DFT results

Calculations on Sc$_{5}$SnSi$_{2}$ (I4/mcm) with r²SCAN yield a net magnetization of 0.070 T and a Fermi-level spin polarization of 64 %.
Calculations on La$_{6}$In$_{2}$Ge (P$\bar{6}$2m) with r²SCAN yield a net magnetization of 0.16 T and a Fermi-level spin polarization of 77 %.
Calculations on NiRu4Ir5 (P4/mmm) with r²SCAN yield a net magnetization of 0.045 T and a Fermi-level spin polarization of -11 %.
Calculations on LaAl$_{2}$AmO$_{6}$ (Imm2) with r²SCAN yield a net magnetization of 0.65 T.
Calculations on KCuHgF$_{6}$ (P312) with r²SCAN yield a net magnetization of 0.16 T.
Calculations on K$_{2}$MgPu$_{2}$Se$_{6}$ (C2/m) with r2SCAN+rVV10 yield a net magnetization of 0.28 T.
With r²SCAN, we obtain for Ni$_{8}$Pt$_{2}$Si (C2/m) a net magnetization of 0.43 T and a Fermi-level spin polarization of -59 %.
Calculations on Ba$_{8}$P$_{5}$ (C2/m) with r2SCAN+rVV10 yield a net magnetization of 0.020 T and a Fermi-level spin polarization of 85 %.
With r²SCAN, we obtain for Na$_{4}$LaCe$_{3}$S$_{8}$ (R$\bar{3}$m) a net magnetization of 0.029 T.
With r²SCAN, we obtain for Y2Ru2Zn (Immm) a net magnetization of 0.066 T and a Fermi-level spin polarization of -5 %.
With r2SCAN+rVV10, we obtain for B2 USb a net magnetization of 0.67 T and a Fermi-level spin polarization of 56 %.
With r²SCAN, we obtain for YCo$_{4}$B (P6/mmm) a net magnetization of 0.71 T and a Fermi-level spin polarization of -24 %. Experiment gives YCo4B (P6/mmm) a net moment of 0.47 μB/atom (with saturation not fully attained at 9 T, at a low temperature, by magnetisation measurements, on a polycrystal).
Calculations on Na$_{4}$LiPa$_{3}$S$_{8}$ (R$\bar{3}$m) with r²SCAN yield a net magnetization of 0.13 T and a Fermi-level spin polarization of 100 %.
Calculations on Cs4NaPu3O12 (I4/m) with r2SCAN+U yield a net magnetization of 0.17 T.
Calculations on KLiPuBr$_{5}$ (C2/c) with r2SCAN+U yield a net magnetization of 0.20 T.
Calculations on Ce$_{4}$MgTi$_{3}$O$_{12}$ (P$\bar{1}$) with r2SCAN+U yield a net magnetization of 0.28 T.
With r²SCAN, we obtain for Sr$_{6}$BiO$_{8}$ (Fm$\bar{3}$m) a net magnetization of 0.027 T and a Fermi-level spin polarization of 49 %.
With r²SCAN, we obtain for SnV$_{2}$O$_{6}$ (C2/m) a net magnetization of 0.23 T and a Fermi-level spin polarization of 100 %.
With r²SCAN, we obtain for Y$_{2}$Ni (C2/m) a net magnetization of 0.086 T and a Fermi-level spin polarization of 27 %.
Calculations on C$_{14}$H$_{14}$Cl$_{2}$CuN$_{2}$O$_{2}$ (P$\bar{1}$) with r2SCAN+rVV10 yield a net magnetization of 0.033 T.
With r²SCAN, we obtain for KEu$_{2}$CuS$_{6}$ (Fddd) a net magnetization of 0.58 T and a Fermi-level spin polarization of 100 %.
Calculations on Li$_{2}$Hg$_{2}$IrO$_{6}$ (C2/m) with r²SCAN yield a net magnetization of 0.084 T.
Calculations on CaCo$_{2}$Zn (R3m) with r²SCAN yield a net magnetization of 0.42 T and a Fermi-level spin polarization of -16 %.
With r²SCAN, we obtain for Cr$_{2}$PdC (R3m) a net magnetization of 0.037 T and a Fermi-level spin polarization of 3 %.
Calculations on Zr5CoSn3 (P63/mcm) with r²SCAN yield a net magnetization of 0.052 T and a Fermi-level spin polarization of -6 %.
Calculations on Cs2U3Se8 (C2/m) with r2SCAN+rVV10 yield a net magnetization of 0.047 T.
With r²SCAN, we obtain for Ti$_{6}$Mn$_{5}$Au (Immm) a net magnetization of 0.40 T and a Fermi-level spin polarization of -33 %.
Calculations on CaNi$_{4}$O$_{6}$ (Cmcm) with r2SCAN+U yield a net magnetization of 0.65 T and a Fermi-level spin polarization of 100 %.
Calculations on Co$_{3}$Si (Pm$\bar{3}$m) with r²SCAN yield a net magnetization of 1.19 T and a Fermi-level spin polarization of -41 %.
Calculations on CaAg$_{2}$F$_{5}$ (Pbcn) with r²SCAN yield a net magnetization of 0.094 T and a Fermi-level spin polarization of -100 %.
With r²SCAN, we obtain for Ca$_{2}$Co$_{7}$ (R$\bar{3}$m) a net magnetization of 1.02 T and a Fermi-level spin polarization of -44 %.
With r²SCAN, we obtain for HfMn$_{10}$Si$_{2}$ (Cmcm) a net magnetization of 0.27 T and a Fermi-level spin polarization of 19 %.